Computed values

- ZnSnO3 in R32: DFT-HSE06 calculated bandgap energy 2.68 eV [experimental value: ZnSnO3 (R-3): band gap 3.7 eV (powder, optical absorption)]
- LuPO4 in I41/amd, in the unit cell of LaPO4: DFT-r2SCAN lowest Γ-point phonon frequency excluding acoustic modes (imaginary reported as negative) 74.28 cm-1
- Zr2N2O in I4/mmm, pressurized to 4.5 GPa: DFT-PBEsol (remark: without LO-TO splitting) highest optical phonon frequency at Γ 794 cm-1
- Cr3FeO6 in R3: mBJ highest spin magnetic moment among all atomic sites 4.109 Bohr magnetons